crystal & symmetry & case & observed & theory & remark & result \\
\hline
LaRuGa & P4/nmm & - & - & PBEsol & - & calculated density 7.765 g/cc; mean NN distance 2.686 Å; lattice parameter along the a axis 4.441 Å; unit-cell edge length c 6.715 Å; ⟨d⟩ from the Ga site to its 4 NNs 2.545 Å \\
CsCl-type PdMg & Pm-3m & - & - & PBEsol & - & formation enthalpy -0.7 eV atom⁻¹ \\
L10 titanium monoaluminide & - & (001)-plane biaxial strain: +3% & TiAl (tetragonal P4/mmm): a = 2.831, c = 4.067 Å (phase in multiphase Ta-doped Ti-Al alloy, XRD Rietveld refinement); unstrained TiAl (γ, P4/mmm): density 3.7 g/cm³ & PBEsol & - & lattice parameter along the a axis 2.878 Å; unit-cell edge length c 3.899 Å; calculated density 3.849 g/cc; mean NN distance 2.818 Å; shortest Al nearest-neighbour distance 2.818 Å; longest Al bond length in the first coordination shell 2.878 Å \\
B$_4$P$_3$N & Cm & - & - & r²SCAN+rVV10 & doubtful: it includes the strain energy of another functional's geometry & excess enthalpy over a mechanical mixture of P63mc BN and P63mc BP 375.4 meV per atom \\
RbSe$_2$ & I4/mmm & - & - & PBEsol & - & calculated density 4.135 g/cc; mean NN distance 2.631 Å; lattice parameter along the a axis 4.682 Å; unit-cell edge length c 8.917 Å; mean first-shell distance ⟨R⟩ for the Se site 2.290 Å \\
AlCuRu$_2$ & I$\bar{4}$m2 & - & - & r2SCAN & - & lowest optical phonon frequency at Γ (imaginary shown as negative) 148.7 cm-1 \\
MoNbTaC$_2$ & R3m & - & - & r2SCAN & - & basal-plane ρλ 9.942 10⁻¹⁶ Ω m²; ρλ along the c-axis 7.463 10⁻¹⁶ Ω m²; Poisson's ratio (Voigt–Reuss–Hill average) 0.278; polycrystalline longitudinal sound velocity 6.761 km/s; speed of sound (shear waves, polycrystal) 3.750 km/s; Debye temperature from elastic constants 537.5 K \\
chalcopyrite lithium indium ditelluride & - & - & - & PET-OMAD-S (machine-learned potential) & - & arithmetic mean of the Voigt and Reuss shear moduli 11.92 GPa; polycrystalline Young's modulus (Hill) 31.15 GPa; elastic stiffness c11 36.46 GPa; elastic stiffness c12 21.09 GPa; elastic stiffness c13 21.79 GPa; elastic stiffness c33 39.71 GPa \\
calcite calcium carbonate & - & - & volume 12.27 Å³/atom (diffraction) & PBEsol & - & volume per atom 12 Å^3/atom \\
TaZr$_3$C$_4$ & Pm$\bar{3}$m & - & - & PBE & - & density of states within about 0.4 eV of the Fermi energy 0.219 states/eV per atom \\
K & Im-3m & -0.8% biaxial strain in the (110) plane & unstrained K (bcc, Im-3m): band gap 0 eV (a metal, no gap) & PBEsol & - & calculated bandgap 0.0 eV \\
Zn$_2$BeS$_3$ & P3m1 & - & - & PBEsol & - & elastic stiffness c13 48.38 GPa; elastic stiffness c33 167.3 GPa; elastic stiffness c44 35.81 GPa; Poisson's ratio (Voigt–Reuss–Hill average) 0.293; polycrystalline longitudinal sound velocity 6.069 km/s; speed of sound (shear waves, polycrystal) 3.285 km/s \\
strontium gallium tantalate & I4/m & - & - & HSE06@PBE & - & calculated bandgap 6.0 eV \\
InAg$_2$Au & P$\bar{3}$m1 & - & - & PBEsol & - & intrinsic resistivity at 300 K 6 μΩ cm \\
monteponite (cadmium monoxide) & - & - & bulk modulus 140 GPa & PBEsol & - & bulk elastic modulus 146 GPa \\
BAl$_2$As$_2$Sb & I$\bar{4}$m2 & - & - & PBEsol & - & bulk elastic modulus 76 GPa \\
wurtzite boron nitride & - & (11$\bar{2}$0)-plane biaxial strain: -0.8% & - & PBE & - & hole effective mass (harmonic mean over directions) 0.693 m_0 \\
HfSiO4 & I41/amd & at 3 GPa & - & PBEsol & - & elastic stiffness c33 504.0 GPa; elastic stiffness c44 112.7 GPa; Poisson's ratio (Voigt–Reuss–Hill average) 0.303; polycrystalline longitudinal sound velocity 7.475 km/s; speed of sound (shear waves, polycrystal) 3.977 km/s; Debye temperature from elastic constants 601.6 K \\
AlInNSb & R3m & - & - & PBEsol & - & lowest optical phonon frequency at Γ (imaginary shown as negative) 64.98 cm-1; basal-plane ρ$_e$-ph at 300 K 37.07 μΩ cm; c-axis resistivity due to electron-phonon scattering at 300 K 57.86 μΩ cm; total EPC strength λ 0.391; conduction-electron mean free path at 300 K 9.463 nm \\
hexagonal trisodium phosphide & P6$_3$/mmc & - & volume 23.32 Å³/atom (165 K, diffraction) & PET-OMat-S (machine-learned potential) & - & volume per atom 24 Å^3/atom \\
B2 W$_{0.5}$Mo$_{0.5}$ & - & - & - & PBEsol & - & density of states within about 0.2 eV of the Fermi energy 0.517 states/eV per atom; ⟨v$_F$⟩ 6.415 10⁵ m/s; arithmetic mean of the Voigt and Reuss shear moduli 142.8 GPa; polycrystalline Young's modulus (Hill) 370.3 GPa; elastic stiffness c11 525.8 GPa; elastic stiffness c12 192.6 GPa \\
GaBP$_2$ & R3m & (0001)-plane biaxial strain: +2% & - & PBE0@PBE & - & calculated lowest direct band-gap energy E$_{dir}$ 2.546 eV \\
SnGeSi$_4$ & I$\bar{4}$m2 & (001)-plane biaxial strain: +3% & - & PET-OMAD-S (machine-learned potential) & - & E$_{strained}$ − E$_{unstrained}$ 12.99 meV per atom; average of the two in-plane principal stresses (tension taken as positive) 3.016 GPa \\
SnAuCd$_2$ & F$\bar{4}$3m & - & - & PET-OMAD-S (machine-learned potential) & without LO-TO splitting & highest-frequency Γ mode without LO–TO splitting 106 cm-1 \\
alpha-copper(I) gallium oxide & - & uniaxial ε_[0001] = +3.6%, ε$_⊥$ = 0 & - & PBEsol & - & electron band mass 0.42 m_0 \\
AlBN$_2$ & P$\bar{4}$m2 & - & - & r2SCAN & - & volume per atom 8 Å^3/atom \\
palladium & Fm$\bar{3}$m & uniaxial strain ε = +2.4% along [001] & unstrained Pd (Fm-3m): volume 14.71 Å³/atom (diffraction) & GFN1-xTB (tight binding) & - & volume per atom 16 Å^3/atom \\
zinc silicon nitride & R$\bar{3}$m & uniaxial strain ε = -3% along [1$\bar{1}$00] & - & PBE+D3 & - & calculated lowest direct band-gap energy E$_{dir}$ 2.733 eV \\
hexagonal close-packed lutecium & - & - & C13 27.8 GPa (hcp, single crystal, 198 K), C33 80.9 GPa (single crystal), C44 27.34 GPa (hcp, single crystal, 198 K) & r2SCAN & - & elastic stiffness c13 19.92 GPa; elastic stiffness c33 90.31 GPa; elastic stiffness c44 26.97 GPa; unscreened plasma energy averaged over polarisation directions 4.109 eV; ab-plane unscreened plasma frequency 3.423 eV; unscreened plasma frequency along c 5.217 eV \\
lanthanum yttriate & P$\bar{6}$m2 & - & - & PBE & - & calculated lowest direct band-gap energy E$_{dir}$ 1.983 eV \\
CsAuBr3 & I4/mmm, no. 139 & at the lattice parameters of CsAuI3 & - & PBEsol & doubtful & mean first-shell distance ⟨R⟩ for the Br site 2.453 Å \\
Al & Fm-3m & - & volume 16.60 Å³/atom (diffraction) & r2SCAN & - & volume per atom 16 Å^3/atom \\